First-principles data

formula  theory  volume [Å³/atom]  experiment
NaCl-type caesium iodide  r2SCAN+rVV10  56.5  CsI (Pm-3m): volume = 47.62 Å³/atom (diffraction)